Within PBEsol, CdPb₃SeSTe₂ [P1, no. 1] is found to have a volume of 28.5 Å³ per atom.

A neutral Zn vacancy (site 3 of 5) in Mg2Zn5O7 [R3m] (42-atom cell, from the pure elements) was studied in PBEsol, where its formation energy equals 5.53 eV.

Within PBEsol, Al₃Zn₂ [C2/m, no. 12] is found to have a density of states within about 0.4 eV of the Fermi level of 0.345 states/eV per atom.

TiCrFe2S4 [P2/m] was studied in LDA (remark: doubtful: it includes the strain energy of another functional's geometry), where its energy of mixing from TiFeS2 and CrFeS2 in the P-3m1 structure equals -1.817 meV/atom.

PbSrSiGeO₆ [Pmmm, no. 47] was studied in PBE (remark: doubtful: it includes the strain energy of another functional's geometry), where its formation energy equals -1.99 eV per atom.

A neutral vacant sulfur site (next to 4 Mo) in Mo₆SbS₈ [R3̄, no. 148] (30-atom supercell) was studied in PBE, where its density of states within about 0.4 eV of the Fermi level equals 0.459 states/eV per atom.

Within MACE-MPA-0 (machine-learned potential), AlAu(001) [Pnma, no. 62] (12.5 Å thick) is found to have a surface energy of 1.00 J/m².

Tantalum incorporated on the molybdenum sublattice in molybdenum diarsenide (MoAs₂) [C2/m, no. 12] (dopant: Ta, 16.7%) was studied in PBEsol, where its lattice constant a equals 9.094 Å, its lattice constant b equals 3.303 Å, its lattice constant c equals 7.684 Å, its mean distance from the doped site to its 11 nearest neighbours equals 2.806 Å and its change in volume per atom equals 1.182 %.

Within PBEsol, BiLi₉Sb₂ [Immm, no. 71] (remark: doubtful) is found to have a mean electron effective mass of 0.36 electron masses.

ordered Sc₀.₆₂₅Al₀.₂₅In₀.₁₂₅N [Cmm2, no. 35] was studied in AM05 (remark: doubtful: it includes the strain energy of another functional's geometry), where its formation energy equals -1.40 eV per atom.

Within LDA, Si2CGe [P3m1] (remark: doubtful: it includes the strain energy of another functional's geometry) is found to have a formation energy of 0.36 eV per atom.

Within PBEsol, the (001) surface of rutile SnO2 [P42/mnm] (6.4 Å film) is found to have an ionization potential of 6.94 eV. Measurements on SnO2 (P42/mnm) find an ionisation energy of 7.9 eV.

Within rSCAN, GaAgSbCl(112̄0) [R3m, no. 160] (8.7 Å thick) (remark: doubtful: it includes the strain energy of another functional's geometry) is found to have a surface energy of 0.28 J/m².

Within MACE-MPA-0 (machine-learned potential), MnRuO₄ [Cmmm, no. 65] is found to have a lowest optical phonon at the zone centre (negative if imaginary) of 120.0 cm⁻¹.

A (001) slab of osmium diselenide (OsSe₂) [Pa3̄, no. 205] (8.9 Å thick) was studied in PBE, where its ionization potential equals 4.72 eV.

ordered Hf₀.₅Zr₀.₅O₂(100) [Cmmm, no. 65] (10.3 Å thick) was studied in PBE, where its mean distance to the nearest neighbour equals 2.035 Å, its distance between the film's outermost nuclei equals 9.496 Å and its shortest distance between two atoms equals 1.979 Å.

Within PBEsol, a neutral C interstitial in ScTaH2 [Pmmm] (32-atom cell, from the pure elements) is found to have a formation energy of 0.23 eV.

Gallium incorporated on the germanium sublattice (4-fold site) in ordered Sn₀.₅Ge₂.₅N₄ [R3̄m, no. 166] (dopant: Ga, 20%) was studied in PBE, where its net spin moment of the cell equals 1 μB and its largest spin moment on one atom equals 0.134 μB.

GaZn₂Ni₃ [P4/mmm, no. 123] was studied in PBE (remark: without LO-TO splitting), where its highest zone-center phonon frequency equals 237 cm⁻¹.

Al substituting for Zn (site 2 of 6) in Zn6S5Te [P3m1] (1 in 18) was studied in PET-OMat-S (machine-learned potential), where its substitution energy equals 0.38 eV.

Within PBE, FeTeS(010) [P2₁/c, no. 14] (8.9 Å thick) (remark: doubtful) is found to have a surface energy of 0.39 J/m².

A sheet of As2S3 [P-1] (2 layers) was studied in PBE+D3(BJ), where its electron affinity equals 3.57 eV.

A neutral vacant nitrogen site (site 5 of 6) in Al₅InN₆ [Cm, no. 8] (supercell size: 36 atoms, reference: pure elements) was studied in SevenNet-l3i5 (machine-learned potential), where its formation energy equals 4.03 eV.

Within PBE, a slab cut parallel to the (100) plane of cobalt monophosphide (CoP) (thickness: approx. 8 Å) is found to have a theoretical band gap of 0.00 eV.

The (100) surface of Pb2SSe [P4/nmm] (4.3 Å film) was studied in HSE06, where its ionization potential equals 5.24 eV.

L12 Ag₃Mg(111) (9.4 Å thick) was studied in r2SCAN (remark: doubtful), where its work function equals 4.31 eV.

AgCo(112̄0) [P6̄m2, no. 187] (9.3 Å thick) was studied in WC (remark: doubtful), where its net magnetic moment equals 0.88 μB per atom.

ZnCuBaAs₂ [I4̄m2, no. 119] was studied in PET-OMat-S (machine-learned potential), where its shear modulus (Hill average) equals 19.99 GPa, its Young's modulus (Hill average) equals 52.92 GPa, its elastic constant C11 equals 94.42 GPa, its elastic constant C12 equals 27.55 GPa, its elastic constant C13 equals 41.66 GPa and its elastic constant C33 equals 52.54 GPa.

Fe2CoPt2MnNi2 [C2/m] was studied in PBE, where its volume equals 12.8 Å³ per atom.

A neutral vacant indium site in ordered Sc₀.₅In₀.₅N [R3̄m, no. 166] (28-atom supercell) was studied in PBEsol, where its mean outward shift of the defect site's first shell of neighbours equals 0.131 Å and its largest shift of a host atom equals 0.131 Å.

Within LDA, orthorhombic lithium thiogallate is found to have a theoretical band gap of 2.82 eV. Measurements on it find a band gap of 3.93 eV (300 K, optical absorption).

Within MACE-MPA-0 (machine-learned potential), the (100) surface of RbMoRuAs2 [I-4m2] (7.8 Å film) is found to have a surface energy of 0.89 J/m².